β-silicon nitride (P6₃/m), (0001) facet, 7.3 Å film by DFT-PBE => ionization energy 5.76 eV
Cs2PtH3F3 (Fmm2), (110) surface, 9.3 Å film by PET-MAD-S 1.6 (machine-learned potential) => surface energy 0.21 J/m2
α-quartz silica, (10-10) facet, 10.0 Å film by DFT-HSE06 => theoretical smallest direct gap 5.612 eV; vs experimental value: bulk SiO2 (P42/mnm): optical gap = 8.75 eV (single crystal, 290 K, optical absorption threshold)
CrNiAs (P-62m), Si replacing As (next to 3 Cr and 6 Ni), 1 in 9 by DFT-PBE => substitution energy -0.52 eV
Pt3In7 (Im-3m) by DFT-PBEsol => lattice constant a 9.450 Å; vs experimental value: a = 9.432 Å (single crystal, 295 K, single-crystal X-ray diffraction)
L10 MnGa, (110) facet, 11.3 Å film by DFT-PBEsol => work function 4.61 eV
Cd₅HgS₃TeSe₂ (Pm) by DFT-HSE06 => theoretical band gap 0.92 eV
MgHgS2 (R3m) by DFT-r2SCAN => lattice constant a 4.108 Å, lattice constant c 19.95 Å, density 4.939 g/cm³, mean distance to the nearest neighbour 2.481 Å, mean distance from Mg to its 4 nearest neighbours 2.467 Å
In₂Ga₂SbP₃ (Cmm2) by PBEsol+D3(BJ)-ATM => bulk modulus 70 GPa
yttrium dialuminide (YAl₂) (Fd-3m), neutral Y antisite on the Al site, 24-atom cell by DFT (LDA) => density of states within about 0.4 eV of the Fermi level 0.584 states/eV per atom
cuprite cuprous oxide, (111) facet, 9.8 Å film by DFT-PBE => theoretical band gap 0.53 eV; vs experimental value: bulk Cu2O (Pn-3m): band gap = 2.17 eV (0 K, direct)
ZrVN₂ (P-3m1), Ta replacing Zr, under -4.5% of biaxial strain in the (0001) plane (on the ordered crystal's own axes), 1 in 9 by PET-MAD-S 1.6 (machine-learned potential) => substitution energy 0.08 eV